First-principles data

formula  symmetry  system  experiment  method  remark  result
FeLuNiO4  No. 160  (0001) biaxial strain, ε = +3.6%  -  PBE  doubtful  average DOS within approximately ±0.2 eV of the Fermi level 0.733 states/eV per atom; spin polarization near the Fermi level -66.09 %; strain energy 16.55 meV/atom
MgZnO2  C2/m  -  MgZnO2 (alloy, P63mc): band gap 4.5 eV (film)  PBEsol  -  computed minimum direct band gap 2.373 eV